Computed values

In experiments on unstrained AlN (P63mc), the band gap is 6.28 eV. We ran HSE06@PBE on wurtzite AlN (P63mc) (on the lattice of GaN) and found that its calculated VBM–CBM gap is 4.82 eV.

When protactinium(IV) chloride (I41/amd, #141) is calculated with r2SCAN (remark: without LO-TO splitting), the highest Γ-point phonon frequency is 318 cm-1.

We ran r2SCAN+rVV10 on RuTi (P4/nmm, #129) (on the lattice of TiCu) and found that its electronic density of states near the Fermi level (within about 0.2 eV) is 0.728 states/eV per atom and its mean carrier speed at the Fermi energy is 3.607 10⁵ m/s.

In experiments on unstrained ZnS (F-43m), the highest zone-centre phonon is 278 cm⁻¹ (at 16 K, by Raman scattering). When zinc-blende ZnS (F-43m) (-1.2% biaxial strain in the (001) plane) is calculated with Stillinger-Weber (force field) (remark: without LO-TO splitting), the highest Γ-point phonon frequency is 478 cm-1.

Experimentally, unstrained Si3N4 (P31c) has a volume of 10.49 Å³/atom (diffraction). When alpha-trisilicon tetranitride (-1% uniaxial strain along [0001]) is calculated with PBEsol, the V/N is 10.5 A^3/atom.

We ran rigid-ion Morse (force field) on MgZn3O4 (P3m1) (+2% uniaxial strain along [0001]) and found that its energy relative to the unstrained structure is 1.360 meV per atom and its stress along the uniaxial loading direction (positive for tension) is 1.970 GPa.

When HfS4V (P-3m1, #164) is calculated with rev-vdW-DF2, the formation energy from the elements is -1.31 eV per atom.

When NbZn2 (Fd-3m, #227) is calculated with optB88-vdW (remark: without LO-TO splitting), the highest Γ-point phonon frequency is 324 cm-1.

When ordered HfGe0.5Si0.5O4 (I-4, #82) (+1% biaxial strain in the (100) plane) is calculated with MACE-MPA-0 (machine-learned potential), the V/N is 10.4 A^3/atom.

When CGa2S (P3m1, #156) (+2.4% biaxial strain in the (10-10) plane) is calculated with PBEsol, the frequency of the lowest Γ-point optical mode (negative values denote imaginary frequencies) is 97.67 cm-1.

We ran PBEsol on Na4FeO3 (Cc) (+1% uniaxial strain along [001]) (remark: doubtful) and found that its harmonic average of the effective mass of holes over crystal directions is 2.255 m_e.

We ran PET-OMat-S (machine-learned potential) on BiBrCu2 (P-6m2, #187) (remark: without LO-TO splitting) and found that its highest Γ-point phonon frequency is 128 cm-1.